Simulation summary

When NiAs-type ScTe in P63/mmc is calculated with DFT-r2SCAN, the rigidity modulus is 37 GPa and the elastic modulus (E) is 94 GPa.

When half-Heusler HfPtPb is calculated with DFT-HSE06, the calculated band gap E_g is 1.02 eV.

We ran PBEsol+U+V on Ga3MoO6 in R-3 (element: Mo) and found that its average Hubbard interaction ⟨U⟩ by the linear-response (LR) method is 4.51 eV, its average intersite interaction V with the ligands from linear-response theory is 0.89 eV and its d character of the VBM (PBEsol+U+V) is 54 %.

When LaPTe in Cmmm is calculated with DFT-HSE06, the magnetization M is 0.00 μB per atom.

When rhombohedral perovskite RbGeBr3 is calculated with DFT-PBE, the D_calc is 3.49 g/cm^3, the energy relative to competing phases is 12 meV atom⁻¹ and the energy of cohesion is 2.82 eV per atom.

When As (yellow) is measured, the formation enthalpy is 14.6 kJ/mol (relative to grey arsenic). When As in P-3m1 is calculated with r2SCAN+rVV10, the E_f is 0.22 eV per atom.

We ran r2SCAN+rVV10 on Na3SbO4 in P2/c and found that its magnetization M is 0.00 μB per atom.

When KBOS in Ima2 is calculated with r2SCAN+rVV10, the volume per atom is 20.6 Å³/atom.

We ran DFT-PBE on the (110) facet of tiemannite (HgSe) and found that its surface energy σ is 0.14 J/m^2.

When SrRe2O8 in I4/m is calculated with optB86b-vdW, the E_f is -2.13 eV per atom.

When Au2InSn3 in Pn-3m is calculated with DFT-r2SCAN, the E_f is -0.11 eV per atom.

When Cs2PdBi2 in Cmcm is calculated with DFT-HSE06, the calculated band gap E_g is 0.93 eV.

When Cs3Co2(ClO4)Cl6 in Cmm2 is calculated with r2SCAN+U+rVV10, the volume per atom is 24.6 Å³/atom.

When ScHfZr in Pmmn is calculated with DFT-r2SCAN, the D_calc is 7.49 g/cm^3, the energy relative to competing phases is 12 meV atom⁻¹, the energy of cohesion is 5.36 eV per atom and the electronic density of states at the Fermi level N(E_F) is 0.86 per eV per atom.

In experiments on Sr2YTaO6 (P21/c), the optical gap is 4.7 eV (at room temperature, from the onset of optical absorption). We ran r2SCANh on Sr2YTaO6 in Fm-3m and found that its calculated band gap E_g is 4.91 eV.

We ran r2SCAN linear response on Ca2CuO3 in Cmcm and found that its linear-response magnon bandwidth W is 443 meV, its linear-response magnon speed is 226.9 km/s and its Néel temperature in the mean-field approximation (linear response) is 491 K.

When infinite-layer CaCuO2 is calculated with DFT-r2SCAN, the calculated minimum direct band gap is 1.02 eV.

We ran DFT-r2SCAN on MnCoAs in Pnma and found that its magnetization M is 1.43 μB per atom.

When CaZn2N2 in P-3m1 is calculated with r2SCAN+rVV10, the D_calc is 5.44 g/cm^3, the energy relative to competing phases is -108 meV atom⁻¹ and the energy of cohesion is 3.63 eV per atom.

We ran r2SCAN+U on NbVO3(OH) in Cc and found that its volume per atom is 10.3 Å³/atom.

When CsSrCl3 in Imma is calculated with DFT-HSE06, the calculated minimum direct band gap is 6.66 eV.

We ran r2SCAN0 on K2BeF4 in Pnma and found that its magnetization M is 0.00 μB per atom.

When La4BiO4I in Pmmn is calculated with r2SCAN+rVV10, the E_f is -3.12 eV per atom.

When CsInSn2Te6 in P1 is calculated with r2SCAN+rVV10, the volume per atom is 39.3 Å³/atom.